First-principles data

ZnSiN2 (R3m); PET-OMAD-S (machine-learned potential); lowest optical phonon frequency at Γ (imaginary shown as negative): 177.5 1/cm
orthorhombic ordered W0.5Mo0.5 (Ama2), +3.6% biaxial strain in the (010) plane; optB88-vdW; calculated bandgap energy: 0.0 eV
monoclinic ordered Rb3Ga0.5Al0.5O3 (Cm), -1.2% biaxial strain in the (001) plane; GGA-PBE; longest center-to-vertex distance in the O coordination polyhedron: 1.969 Å; (001) out-of-plane strain: 1.409 %
rhombohedral AgCo (R-3m), no spin; GGA-PBEsol (remark: doubtful); density of states within about 0.4 eV of the Fermi energy: 1.906 states/eV per atom
cubic Pd2HoCa (Fm-3m); GGA-PBE (remark: not the ground state); average vF: 0.406 10⁵ m/s; electron spin polarization in an energy window around EF: -95.22 %; maximum local spin moment: 3.599 Bohr magnetons
LaCrO3 (P63/mmc); GGA-PBE; density ρ: 5.545 g/cm³; average distance from each atom to its closest neighbor: 2.053 Å; unit cell dimension a: 3.741 Å; lattice parameter c: 11.81 Å; minimum pair distance r_min around Cr sites: 1.902 Å; vs experiment: LaCrO3 (perovskite, Pnma): density 6.773 g/cm³ (from unit-cell volume)
face-centered cubic platinum; GGA-PBEsol; second-order elastic constant C44: 87.40 GPa; Voigt-Reuss-Hill Poisson ratio ν_VRH: 0.385; longitudinal wave speed cL in a polycrystal: 4.264 km/s; shear sound speed (polycrystalline): 1.842 km/s; Debye temperature ΘD from the average sound velocity: 250.9 K; vs experiment: C44 77 GPa (extrapolated to 0 K), Poisson's ratio 0.387 (polycrystal, 291 K, pure, cast), longitudinal speed of sound 4152 m/s (polycrystal), transverse speed of sound 1.67 km/s (298 K), Debye temperature 230 K (fcc)
tetragonal Pb3GeSe4 (P4/mmm); DFT-LDA (remark: without LO-TO splitting); highest-frequency Γ mode without LO–TO splitting: 159 1/cm
tetragonal TaRbCs2Se8 (I-42m); DFT-LDA; density ρ: 5.332 g/cm³; average distance from each atom to its closest neighbor: 2.622 Å; unit cell dimension a: 8.708 Å; lattice parameter c: 9.561 Å; Se-site bond distance averaged over the first neighbor shell: 2.352 Å
AsScSeTe2 (R3m); DFT-LDA; calculated direct gap Eg,dir: 0.371 eV
orthorhombic caesium lead bromide (CsPbBr3) (Amm2), +2.4% uniaxial strain along [010]; GGA-PBE (remark: doubtful: the result may have an error that comes from the set-up or the analysis); electron band mass: 0.27 m_e
tetragonal ordered Ba0.5Ca0.5VO3 (P4/mmm), no spin; GGA-PBE; density of states within about 0.2 eV of the Fermi energy: 0.351 states/eV per atom; energy relative to the ferromagnetically initialized configuration: 8.62 meV per V atom
rhombohedral Nb5TaC6 (R32), at 3 GPa; r²SCAN; calculated bandgap energy: 0.0 eV
cubic BiCa6SbN2 (Fm-3m); r²SCAN (remark: without LO-TO splitting); highest-frequency Γ mode without LO–TO splitting: 423 1/cm
orthorhombic silicon(IV) oxide (SiO2) (Ama2), +2% biaxial strain in the (100) plane; GLLB-SC (remark: doubtful); harmonic average of the effective mass of holes over crystal directions: 4.157 m_e
AlTa3C2 MAX phase, -2.25% biaxial strain in the (0001) plane; PET-OMAD-S (machine-learned potential); volume: 13 Å³ per atom; vs experiment: unstrained AlTa3C2 (P63/mmc): volume 13.18 Å³/atom (293 K, diffraction)
Mg2PI (R3m); r²SCAN (remark: doubtful); electron band mass: 0.22 m_e
SrTiO3 (P4mm), on the lattice of BaTiO3; HSE; calculated direct gap Eg,dir: 3.957 eV; vs experiment: unstrained SrTiO3 (perovskite, Pm-3m): smallest direct gap 3.75 eV (ellipsometry)
tetragonal Sc2CaSi2 (P4mm); HSE; calculated direct gap Eg,dir: 0.993 eV
orthorhombic ordered Mg0.5Cd0.5F2 (Cmmm); SevenNet-l3i5 (machine-learned potential); lowest optical phonon frequency at Γ (imaginary shown as negative): 58.53 1/cm
Ge3Si3N8 (P-6); PET-OMAD-S (machine-learned potential); volume: 11 Å³ per atom
GaAl2N3 (Cmc21), -2.4% biaxial strain in the (001) plane; GGA-PBEsol; unit cell dimension a: 3.062 Å; b: 15.89 Å; lattice parameter c: 5.125 Å; density ρ: 4.416 g/cm³; average distance from each atom to its closest neighbor: 1.872 Å; shortest bond length from Ga to its first coordination sphere: 1.913 Å
KLaHfTiO6 (F-43m); r²SCAN; density ρ: 6.498 g/cm³; average distance from each atom to its closest neighbor: 2.136 Å; unit cell dimension a: 7.997 Å; average nearest-neighbor distance at the 12-coordinate K site: 2.828 Å
6H-carborundum (P63mc); PBE+D3(BJ); calculated direct gap Eg,dir: 3.133 eV; vs experiment: SiC (cubic, F-43m): smallest direct gap 6.0 eV (300 K)
hexagonal TaFeP2I2 (P-6m2); DFT-LDA; total magnetic moment per atom: 0.2 μB per atom
YInSi2O7 (C2); GGA-PBEsol; harmonic average of the effective mass of holes over crystal directions: 2.494 m_e
SiSn (P3m1); r2SCAN+rVV10; density of states within about 0.2 eV of the Fermi energy: 0.138 states/eV per atom
diantimony trisulfide (Sb2S3), ultrathin sheet; HSEsol; calculated bandgap energy: 1.7 eV
MgCd2Zn2O5 (C2/m), -1.5% uniaxial strain along [100]; MACE-MPA-0 (machine-learned potential); volume: 11 Å³ per atom
δ-tungsten mononitride (P-6m2), +1.2% uniaxial strain along [1-100]; GGA-PBE (remark: without LO-TO splitting); highest-frequency Γ mode without LO–TO splitting: 459 1/cm
monoclinic Nb2Ta2HfC5 (Cm), +0.8% biaxial strain in the (001) plane; r²SCAN; calculated bandgap energy: 0.0 eV
zinc-blende AlP (F-43m), +1% biaxial strain in the (110) plane; GGA-PBEsol (remark: without LO-TO splitting); highest-frequency Γ mode without LO–TO splitting: 428 1/cm; vs experiment: unstrained AlP (zincblende, F-43m): zone-centre TO phonon 54.5 meV, or 440 cm⁻¹